First-principles data

B2AsP in I-42d by G0W0 with spin-orbit coupling -> theoretical band gap 2.0 eV
lanthanum copper oxyselenide (LaCuOSe) in No. 129 by DD-r2SCANH with spin-orbit coupling -> theoretical band gap 2.8 eV [expt.: band gap = 2.8 eV (powder, diffuse reflectance absorption edge)]
Na₂Cd₃Cl₈ in No. 166 by DD-RSH-CAM with spin-orbit coupling -> theoretical band gap 7.1 eV
antiperovskite Ti₃AlC by DFT (r2SCAN) -> theoretical band gap 0.0 eV
Ag₂GaAlS₄ in No. 82 by DD-r2SCANH with spin-orbit coupling -> theoretical band gap 3.2 eV
scandium tellurate (Sc₂TeO₆) in No. 150 by hybrid DFT (HSE06) -> theoretical band gap 5.0 eV
BaSiS₃ in No. 14 by hybrid DFT (HSE06) -> theoretical band gap 3.9 eV
pyrochlore yttrium dititanate in No. 227 by hybrid DFT (HSE06) -> theoretical band gap 4.5 eV
ZnGaPS in No. 160 by hybrid DFT (HSE06) -> theoretical band gap 2.8 eV
AgCuAl₂Te₄ in No. 82 by an optimally tuned hybrid with spin-orbit coupling -> theoretical band gap 2.3 eV
SrCu2S2 in I41/amd by hybrid DFT (HSE06) -> theoretical band gap 3.1 eV
Sc2Ge in Cmcm, no spin by DFT (r2SCAN) -> theoretical band gap 0.0 eV
SrCaAl₄ in No. 44 by DFT (r2SCAN) -> theoretical band gap 0.0 eV
calcium hydride iodide (CaHI) in No. 129 by DD-r2SCANH with spin-orbit coupling -> theoretical band gap 4.8 eV
Ba₈Zr₃Sb₄O₂₄ in No. 139 by DFT (r2SCAN) -> theoretical band gap 4.0 eV
SrGeSe2 in Pnma by hybrid DFT (HSE06) -> theoretical band gap 1.3 eV
Li₂AlF₅ in No. 63 by evGW0 -> theoretical band gap 13.8 eV
BaMg₃Ge₂ in No. 12 by DFT (r2SCAN) -> theoretical band gap 0.0 eV
Li₂SiS₃ in No. 36 by hybrid DFT (HSE06) -> theoretical band gap 4.1 eV
disilver dichromate (Ag₂Cr₂O₇) in No. 2 by hybrid DFT (HSE06) -> theoretical band gap 2.4 eV
Ca2Pt3O8 in R-3m by DD-RSH-CAM with spin-orbit coupling -> theoretical band gap 4.2 eV
BiGeTe3 in R-3 by hybrid DFT (HSE06) -> theoretical band gap 0.9 eV
Nb₆FePt in No. 200 by r2SCAN+rVV10 -> theoretical band gap 0.0 eV
Hf₄GaC₂ in No. 63 by DFT (r2SCAN) -> theoretical band gap 0.0 eV